First-principles data

## orthorhombic HfZr5N3 (Cmmm, #65), neutral missing Zr atom (V_Zr) (site 3 of 4), 36-atom cell, chemical potentials of the pure elements
hybrid DFT (HSE06) results
remark: doubtful: it includes the strain energy of another functional's geometry
formation energy E_f: 4.41 eV

## (001) orthorhombic PdAg2 surface (Pnma, #62), t_film = 18.1 Å
SevenNet-l3i5 (machine-learned potential) results
specific surface energy: 0.97 J/m2

## Ca2AgAuAs2 (P-6m2), (11-20) surface, 8.8 Å film
r²SCAN+SOC results
remark: doubtful: it includes the strain energy of another functional's geometry
specific surface energy: 0.88 J/m2

## KTaO3 (Pm-3m), Sr substituting for K, 1 in 8
r²SCAN+D3(BJ)-ATM results
theoretical largest energy gap near the Fermi level: 2.788 eV
theoretical electronic gap between occupied and empty levels: 0.000 eV
expt.: undoped KTaO3 (cubic perovskite, Pm-3m): band gap 3.65 eV (77 K, second of two analyses of same data, Faraday effect)

## Mg2CdZnO4 (P3m1), (11-20) surface, 5.0 Å film
hybrid DFT (HSE06) results
ionisation energy: 6.36 eV

## TiTe2 (P63mc), S substituting for Te (site 1 of 2), 1 in 16
r²SCAN+D3(BJ) results
substitution energy E_sub: -1.09 eV

## hexagonal NbCoP (P-62m, #189)
hybrid DFT (HSE06) results
N(E) within ~0.2 eV of EF: 0.477 states/eV per atom

## (010) monoclinic Cr2Ag2SbS6 surface (C2/m, #12), t_film = 5.4 Å
hybrid DFT (HSE06) results
ionisation energy: 5.46 eV

## Sr2Mg4SnGe3 (P-4m2), neutral Ge vacancy (5-fold site), 30-atom cell, from the pure elements
hybrid DFT (HSE06) results
remark: doubtful: it includes the strain energy of another functional's geometry
formation energy E_f: 2.06 eV

## trigonal Y3NiAl3Ge2 (P31m, #157), neutral missing Y atom (V_Y), cell size N_atoms = 27
M06-SX results
N(E) within ~0.4 eV of EF: 0.283 states/eV per atom

## (001) monoclinic Nb2VC2 surface (C2/m, #12), t_film = 22.1 Å
hybrid DFT (HSE06) results
N(E) within ~0.2 eV of EF: 0.335 states/eV per atom

## monoclinic Cd8Zn2SeS7Te2 (C2, #5)
hybrid DFT (HSE06) results
theoretical E_gap: 1.31 eV

## Sn4S3SeTe4 (P3m1), neutral Sn vacancy (site 1 of 4), 36-atom cell, from the pure elements
r²SCAN+D3(BJ) results
formation energy E_f: 1.63 eV

## (101) tetragonal PdNi4 surface (I4/mmm, #139), t_film = 10.1 Å
DFT (r2SCAN) results
specific surface energy: 2.09 J/m2

## NiAs-type IrSn
PBEsol+SOC results
N(E) within ~0.4 eV of EF: 0.488 states/eV per atom

## (001) α-AgVO3 surface, t_film = 10.6 Å
HISS results
electron affinity (EA): 4.47 eV

## Y2S2Se (Immm)
HSEsol results
theoretical direct gap Eg,dir: 3.092 eV

## tetragonal MnRuSe2 (P-4m2, #115), freestanding sheet, 4L
rVV10 results
E_vac − EF: 4.37 eV

## CaRhSb2 (P4/nmm)
HSE12 results
theoretical E_gap: 0.00 eV

## (11-20) rhombohedral Ba2Au6ZnGa surface (R-3m, #166), t_film = 10.3 Å
hybrid DFT (HSE06) results
E_vac − EF: 3.96 eV

## Mn6BSi2 (P-62m)
PBEsol+DMFT results
largest long-lived d-shell local moment in the paramagnetic state: 2.506 μ_B
largest unscreened (instantaneous) d-shell local moment: 2.944 μ_B

## orthorhombic SrMg2Pd (Cmcm, #63)
DFT (PBEsol) results
N(E) within ~0.4 eV of EF: 0.546 states/eV per atom

## wurtzite SiC, Au atom occupying a Si lattice site (Au_Si), 2.78% Au substitution
DFT (PBEsol) results
remark: doubtful: the moment doesn't fit the electron count, so bands are partly filled on this k-mesh
net spin magnetisation per cell: 1.222 μ_B
maximum site-projected spin moment: 0.197 μ_B

## tetragonal Ta3WMo2N4 (P4mm, #99)
DFT (PBEsol) results
N(E) within ~0.4 eV of EF: 0.335 states/eV per atom

## baddeleyite TiO2, Y atom occupying a Ti lattice site (Y_Ti), site fraction 1/8
DFT (PBEsol) results
substitution energy E_sub: 1.66 eV

## (100) tetragonal Rb4IrO4 surface (I4/m, #87), t_film = 8.2 Å
DFT (PBEsol) results
remark: not the ground state
theoretical E_gap: 0.00 eV

## (11-20) trigonal HgZn2S2Se surface (P3m1, #156), t_film = 6.0 Å
DFT (PBEsol) results
electron affinity (EA): 4.16 eV

## hexagonal Ti6TaAlC4 (P-6m2, #187), neutral interstitial H (H_i), 48-atom cell, chemical potentials of the pure elements
hybrid DFT (HSE06) results
remark: doubtful: it includes the strain energy of another functional's geometry
formation energy E_f: -0.89 eV

## monoclinic Cd3ZnSn2O8 (Pm, #6)
DFT (r2SCAN) results
unit cell dimension a: 5.454 Å
unit cell dimension b: 3.163 Å
c lattice constant: 9.952 Å

## (001) orthorhombic perovskite CaRuO3 surface, t_film = 10.6 Å
r²SCAN+rVV10 results
theoretical E_gap: 0.00 eV
expt.: bulk CaRuO3 (Pnma): band gap 0 eV (a metal, no gap)

## cubic SrPd4In (F-43m, #216), neutral Sr-on-In antisite defect (Sr_In), cell size N_atoms = 24
r²SCAN+rVV10 results
N(E) within ~0.4 eV of EF: 0.411 states/eV per atom

## (110) orthorhombic SnSeTe surface (Pnma, #62), t_film = 7.8 Å
HSEsol results
theoretical E_gap: 0.00 eV